Calculated properties

* Ti3AsTe2 (R-3m, no. 166): r²SCAN+rVV10 enthalpy of formation -0.89 eV atom⁻¹
* monoclinic perovskite BiMnO3 (C2/c, no. 15): r²SCAN+U+rVV10 atomic volume 12.3 Å3/atom
* LuNiAlSi2 (I-4m2): r2SCAN meta-GGA atomic volume 15.3 Å3/atom
* matlockite-type BaBrF: r2SCAN meta-GGA net magnetization 0.00 μB per atom
* paraelectric KH2AsO4: HSE06 hybrid DFT computed Eg (direct) 6.35 eV, ρ 2.83 g cm⁻³, signed distance to the hull of all other phases (positive above) 14 meV per atom; vs measured: density 2.867 g/cm³ (specific gravity)
* CsCaBi (P63/mmc): r2SCAN meta-GGA ρ 4.32 g cm⁻³, signed distance to the hull of all other phases (positive above) 222 meV per atom, cohesive energy 2.38 eV atom⁻¹
* Eu2MgF6 (P-3m1, no. 164): r2SCAN meta-GGA enthalpy of formation -3.95 eV atom⁻¹
* ScMnPd2 (Fm-3m, no. 225): r2SCAN meta-GGA net magnetization 1.13 μB per atom
* Nb4NiSi (P4/mcc, no. 124): DFT (PBE) ρ 7.88 g cm⁻³, signed distance to the hull of all other phases (positive above) 16 meV per atom, cohesive energy 6.59 eV atom⁻¹, DOS at the Fermi level 0.93 per eV per atom
* Eu2SiO4 (C2/m, no. 12): the Hubbard-I limit (on PBEsol, with multiplets scaled to measurement) valency of the f-element ion within the Hubbard-I approximation 2
* Yb2Al4O (P-6m2, no. 187): r2SCAN meta-GGA ρ 5.91 g cm⁻³, signed distance to the hull of all other phases (positive above) 155 meV per atom, cohesive energy 4.07 eV atom⁻¹, DOS at the Fermi level 0.38 per eV per atom
* LaAlF6 (R-3m): r2SCAN meta-GGA incompressibility 122 GPa
* C2H3O2Br (P21, no. 4): r²SCAN+D4 atomic volume 13.9 Å3/atom
* LuZnON (P3m1, no. 156): r2SCAN meta-GGA ρ 8.82 g cm⁻³, signed distance to the hull of all other phases (positive above) 26 meV per atom, cohesive energy 5.30 eV atom⁻¹
* Sr5Au2O8 (I4/mmm, no. 139): r2SCAN meta-GGA atomic volume 15.0 Å3/atom; vs measured: Sr5Au2O8 (F222): volume 14.97 Å³/atom (diffraction)
* YRh2Bi (Fm-3m, no. 225): r2SCAN meta-GGA enthalpy of formation -0.55 eV atom⁻¹
* Zr2CS MAX phase (P63/mmc, no. 194): DFT (PBE) incompressibility 167 GPa; vs measured: bulk modulus 186 GPa (powder, 295 K, synchrotron XRD in a diamond anvil cell to 46 GPa)
* BaSrThO4 (Pmc21, no. 26): r2SCAN meta-GGA computed band gap 3.72 eV
* NaMo3S3 (P63/m, no. 176): r2SCAN meta-GGA atomic volume 19.5 Å3/atom
* B2 HfNi (Pm-3m): DFT (PBE) atomic volume 16.1 Å3/atom
* Li3Sr4Ag (Im-3m, no. 229): DFT (PBE) net magnetization 0.00 μB per atom
* Tl2PtSnS4 (I4/mcm, no. 140): HSE06 hybrid DFT computed Eg (direct) 1.85 eV
* CuF3 (R-3c, no. 167), compare: mixture: DFT (PBE) PBE-optimized volume 12.24 Å3/atom, formation energy (DFT-PBE) -1.351 eV atom⁻¹, maximum atomic magnetic moment (PBE) 0.85 Bohr magnetons
* Tl2BaSnS4 (P21212, no. 18): r²SCAN+rVV10 enthalpy of formation -1.00 eV atom⁻¹
* LiLuPb (P-62m, no. 189): r2SCAN meta-GGA ρ 9.37 g cm⁻³, signed distance to the hull of all other phases (positive above) -70 meV per atom, cohesive energy 3.48 eV atom⁻¹, DOS at the Fermi level 0.10 per eV per atom
* gamma-TiAl (P4/mmm, no. 123): r2SCAN meta-GGA enthalpy of formation -0.45 eV atom⁻¹; vs measured: formation enthalpy -72.7 kJ/mol
* CaBeGe (P4/nmm, no. 129): r2SCAN meta-GGA atomic volume 18.6 Å3/atom
* KLaTc2O6 (R32, no. 155), transition: Néel: PBE force theorem, Monte Carlo AFM transition temperature T_N from force-theorem Jij 825 K
* Ru2B (P63/mmc, no. 194): r2SCAN meta-GGA incompressibility 319 GPa
* MnSbO3F (Cc, no. 9): a learned potential, on a structure that the potential relaxed and DFT didn't MLIP-relaxed volume (no DFT relaxation) 11.86 Å3/atom, MLFF formation energy E_form of the MLFF-optimised structure without DFT re-optimisation -2.018 eV atom⁻¹, machine-learned force field energy above the hull of competing phases (MLFF-optimised geometry, not optimised by DFT) 90 meV per atom
* ScTiC2 (R-3m): DFT (PBE) atomic volume 11.4 Å3/atom
* RbLiBeF4 (P3, no. 143): r2SCAN meta-GGA enthalpy of formation -3.28 eV atom⁻¹